Computed values

Cs₂SnBr₃I₃ (space group Fmm2, orthorhombic), +2.4% biaxial strain in the (100) plane, other dimensions held by HSE06@PBE -> calculated direct band gap 1.442 eV; vs experimental value: unstrained Cs2SnBr3I3 (cubic, Fm-3m): band gap = 1.43 eV
Cd2SeTe (space group P3m1) by HSEsol -> calculated direct band gap 0.861 eV
c-Si by DFT (LDA) -> calculated direct band gap 2.617 eV; vs experimental value: smallest direct gap = 3.29 eV (single crystal, 300 K, low-field Schottky-barrier electroreflectance)
WMoS2Se2 (space group P-6m2), +1% biaxial strain in the (0001) plane by DFT-PBEsol -> calculated direct band gap 0.539 eV; vs experimental value: WMoS2Se2 (alloy, P63/mmc): optical gap = 1.74 eV (nanostructure, UV-Vis absorbance)
HfS₂, two-dimensional structure by DFT-PBE -> calculated direct band gap 2.076 eV
SnO₂ (space group I4̄, tetragonal) by HSE06@PBE -> calculated direct band gap 3.885 eV; vs experimental value: SnO2 (rutile, P42/mnm): band gap = 3.7 eV (0 K)
Sr₂SO₅ (space group C2/m, monoclinic) by DFT-r2SCAN -> calculated direct band gap 3.542 eV
thortveitite-type Mg2As2O7 (space group C2/m), +0.8% uniaxial strain along [100] by HSE06@PBE -> calculated direct band gap 5.138 eV
MgHgS₂ (space group P4̄m2, tetragonal), -3.6% biaxial strain in the (001) plane, other dimensions held by GW (G₀W₀@PBE) -> calculated direct band gap 2.199 eV
SnSiO₄ (space group I4₁md, tetragonal) by HSE06@PBE -> calculated direct band gap 4.386 eV
MgCd₂ZnO₄ (space group P3m1, trigonal), -2.4% biaxial strain in the (10-10) plane by PBE+rVV10L (remark: doubtful: the gap is so narrow that the bands may be crossed or inverted) -> calculated direct band gap 0.074 eV
Cd₃BeS₂Se₂ (space group Cmm2, orthorhombic) by DFT-r2SCAN -> calculated direct band gap 1.782 eV
zinc-blende ZnSe by GW (G₀W₀@PBE) -> calculated direct band gap 2.109 eV; vs experimental value: band gap = 2.7 eV (zincblende, 298 K)
ScAl₃N₄ (space group Pm3̄m, cubic) by DFT-r2SCAN -> calculated direct band gap 2.601 eV
GeSi3 (space group R3m) by HSE06@PBE -> calculated direct band gap 1.763 eV
BaCaTi₂O₆ (space group P4/mmm, tetragonal) by r2SCANh -> calculated direct band gap 3.152 eV
TiO2 (space group P42/nmc), on the lattice of ZrO2 by GW (G₀W₀@PBE) -> calculated direct band gap 3.022 eV; vs experimental value: unstrained TiO2 (anatase, I41/amd): smallest direct gap = 3.5 eV
BaPbZr₂O₆ (space group Pmm2, orthorhombic) by DFT-HSE06 -> calculated direct band gap 5.050 eV
Sn5S3Se7 (space group Cm), +2.4% biaxial strain in the (010) plane by r2SCAN+rVV10 -> calculated direct band gap 0.989 eV
Cd₂HgS₂Se (space group P3m1, trigonal), +1.6% biaxial strain in the (0001) plane, other dimensions held by HSE06@PBE -> calculated direct band gap 0.903 eV
Ba₃Pb₃V₄S₁₆ (space group C2/m, monoclinic) by DFT-PBE -> calculated direct band gap 1.054 eV
Si₂GeO₆ (space group C222, orthorhombic), +1.6% uniaxial strain along [100] by HSE06@PBE -> calculated direct band gap 6.468 eV
SnSe₂, two-dimensional structure by DFT-PBE -> calculated direct band gap 1.097 eV
wurtzite BP (space group P63mc) by WC -> calculated direct band gap 2.726 eV; vs experimental value: BP (F-43m): smallest direct gap = 4.25 eV (film, photo- and electroreflectance)